When an ultrathin sheet of monoclinic Se$_{4}$SnTi (space group P2/m, no. 10) (2-layer slab) is calculated with PBE+D3(BJ), the workfunction is 5.69 eV.

We ran r2SCAN meta-GGA on the (0001) surface plane of MgO$_{3}$Si ilmenite (9.2 Å slab) (remark: doubtful: it includes the strain energy of another functional's geometry) and found that its surface energy σ is 1.17 J/m².

We ran DFT-LDA on an ultrathin sheet of monoclinic MoSe$_{10}$Sn$_{2}$Ti$_{2}$ (space group C2, no. 5) (1-layer slab) (remark: doubtful: it includes the strain energy of another functional's geometry) and found that its ΔH$_{f}$ is -0.55 eV/atom.

When the (110) surface plane of Si (13.6 Å layer with hydrogen surface passivation) is calculated with r2SCAN meta-GGA, the ionization energy is 4.82 eV.

We ran DFT (PBEsol) on InBr (space group Cmcm) and found that its unit-cell parameter a is 4.473 Å, its b-axis lattice constant is 12.03 Å, its lattice parameter c is 4.498 Å, its density ρ is 5.342 g cm⁻³, its avg. NN distance r$_{NN}$ is 2.989 Å and its shortest interatomic distance is 2.989 Å. As measured, InBr (Cmcm) has a = 4.46, b = 12.39, c = 4.73 Å (diffraction, on the paper's own axes) and a density of 4.96 g/cm³ (orthorhombic).

When Li2IrGa (space group F-43m) is calculated with DFT (PBEsol), the DOS within ~0.2 eV of E$_{F}$ is 0.287 states/eV per atom and the Fermi-surface average of v$_{F}$ is 8.351 10⁵ m/s.

We ran DFT (PBEsol) on trigonal AlN$_{3}$ScY (space group P3m1, no. 156) (remark: doubtful: the gap is so narrow that the bands may be inverted) and found that its electron band mass is 0.27 m_0.

When the (11$\bar{2}$0) surface plane of rhombohedral Pb$_{4}$Se$_{3}$SnTe$_{2}$ (space group R3m, no. 160) (6.7 Å slab) is calculated with MACE-MPA-0 (machine-learned potential), the surface energy σ is 0.33 J/m².

When an ultrathin sheet of monoclinic ordered In$_{0.5}$Ga$_{0.5}$Se (space group C2/m, no. 12) (2-layer slab) is calculated with PBE+D3(BJ), the CBM depth below vacuum is 4.18 eV.

We ran DFT (PBEsol) on the (001) surface plane of cubic GaMn (space group P2$_{1}$3, no. 198) (7.1 Å slab) and found that its theoretical bandgap energy is 0.00 eV.

We ran PBE+D3(BJ) on an ultrathin sheet of tetragonal ordered NiSe$_{0.5}$Te$_{0.5}$ (space group P4mm, no. 99) (2-layer slab) and found that its cleaving energy is 0.93 J/m².

When the (111) surface plane of Cu3Au-type Cu$_{3}$Pd (4.2 Å slab) is calculated with MEAM (force field), the surface energy σ is 1.28 J/m².